First-principles data

1. monoclinic Ga2AlAsSe2S in Cm: MS2 hole eff. mass (directional harmonic avg.) 0.613 m0, ΔE_mix vs. Cm Ga2AlAsSe3 and Cm Ga2AlAsS3 -9.198 meV/atom
2. monoclinic GdGeO in C2/m: r²SCAN longitudinal wave speed cL in a polycrystal 5.049 km/s, polycrystalline transverse sound velocity 2.956 km/s, Debye temperature derived from elastic moduli 370.3 K
3. rhombohedral SrCO3 (strontium carbonate) in R3m: PBEsol electron band mass 0.81 m0
4. hexagonal NbAl in P63/mmc: PET-OMAD-S (machine-learned potential) atomic volume 16.8 A^3/atom
5. Sc2O2S in P-3m1: LDA hole eff. mass (directional harmonic avg.) 0.693 m0
6. cubic WMoNiAl in F-43m, using the TaMoNiAl cell parameters: PBEsol+SOC net spin moment 0.00 μ_B/atom
7. monoclinic ordered LuTa0.5Nb0.5Se4 in P2: BEEF-vdW (remark: doubtful: the cell and its end members may not have kept one structure) ΔE_mix vs. P2/c LuTaSe4 and P2/c LuNbSe4 0.239 meV/atom
8. trigonal Ti6N in P-31m, biaxially strained by +0.5% in the (0001) plane: PET-OMat-S (machine-learned potential) elastic strain energy 0.586 meV/atom, average of the two in-plane principal stresses (tension taken as positive) 1.191 GPa
9. orthorhombic LaSF (lanthanum fluoride sulfide) in Pnma: PET-OMat-S+D3(BJ) (machine-learned potential) atomic volume 22.2 A^3/atom; vs measured: LaSF (P4/nmm): volume = 19.09 Å³/atom (diffraction)
10. monoclinic LaHf2Hg3In6 in C2/m: r²SCAN calculated density 10.70 g/cm^3, mean nearest-neighbour (NN) spacing 3.056 Å, lattice parameter a 11.08 Å, b lattice parameter 6.438 Å, lattice parameter c 7.772 Å, conventional unit cell angle β 91.44 deg
11. rhombohedral ordered Zn0.2Cd0.8S0.4Se0.6 in R3m: PBEsol formation energy from the elements -0.59 eV/atom
12. orthorhombic ScInZnSe3 in Cmcm: r2SCAN0 calculated band-gap energy 2.66 eV
13. tetragonal VAgZn2 in P4/mmm: HSE06 density of electronic states g(E) within roughly 0.2 eV on either side of the Fermi level 0.381 states/eV per atom, average vF 5.607 10⁵ m/s
14. orthorhombic ordered Ta0.5Nb0.5Bi in Pmm2, +2% equibiaxial strain in (010), other strain components zero: PET-MAD-S 1.6 (machine-learned potential) elastic strain energy 14.30 meV/atom, average of the two in-plane principal stresses (tension taken as positive) 4.768 GPa
15. monoclinic PbSi5 in C2/m: rSCAN calculated band-gap energy 0.19 eV
16. orthorhombic GeO2 (germanium oxide) in Fddd: PBEsol atomic volume 10.5 A^3/atom; vs measured: GeO2 (P42/mnm): volume = 9.20 Å³/atom (diffraction)
17. hexagonal LaCu2Ga3 in P6/mmm: r²SCAN (remark: without LO-TO splitting) highest optical phonon frequency at Γ 242 1/cm
18. tetragonal La3RuZn2 in P4/mmm, biaxially strained by -1.6% in the (001) plane: HISS (remark: without LO-TO splitting) highest optical phonon frequency at Γ 145 1/cm
19. double perovskite Ba2ScNbO6: PBEsol (remark: without LO-TO splitting) highest optical phonon frequency at Γ 792 1/cm
20. hexagonal Ir2Si in P-62m: HSE06 formation energy from the elements -0.44 eV/atom
21. tetragonal Mg2Sr in I41/amd: WC density of electronic states g(E) within roughly 0.4 eV on either side of the Fermi level 0.756 states/eV per atom
22. monoclinic Zn4TaPN6 in Cm: mBJ electron band mass 1.05 m0
23. cubic AgZrRuRh in F-43m: r²SCAN calculated density 10.30 g/cm^3, mean nearest-neighbour (NN) spacing 2.764 Å, lattice parameter a 6.382 Å, mean bond length between the Ag site and its 8 nearest neighbours 2.764 Å
24. tetragonal SiO2 (silicon dioxide) in I-42d, uniaxial strain ε = +1% along [110]: LDA calculated band-gap energy 5.67 eV; vs measured: unstrained SiO2 (amorphous, fused silica): band gap = 9.0 eV (298 K)
25. RbMgAsBr3Cl3 in P1: sX-LDA atomic volume 29.7 A^3/atom
26. MgZnRh2N2 in P4/mmm: HSE12s bulk modulus K 173 GPa
27. orthorhombic Mo2TiSi3 in Amm2, uniaxial strain ε = -1.5% along [010]: r2SCAN+SOC calculated band-gap energy 0.00 eV
28. orthorhombic CaYGe2 in Amm2, using the CaYSi2 cell parameters: r²SCAN dimensionless electron–phonon coupling λel-ph 0.401, mean free path of electrons at 300 K 5.447 nm
29. tetragonal Sr4Cl3FAt4 in I-42m: HSE06+D3 calculated band-gap energy 4.12 eV
30. rhombohedral BaPd2Sn in R-3m, using the BaRh2Sn cell parameters: PBEsol (remark: without LO-TO splitting) highest optical phonon frequency at Γ 200 1/cm
31. orthorhombic MgHg2Te3 in Cmc21: r2SCAN+D4 hole eff. mass (directional harmonic avg.) 0.201 m0
32. 2H-carborundum in P63mc: r2SCAN+D4 atomic volume 10.3 A^3/atom; vs measured: volume = 10.34 Å³/atom (diffraction)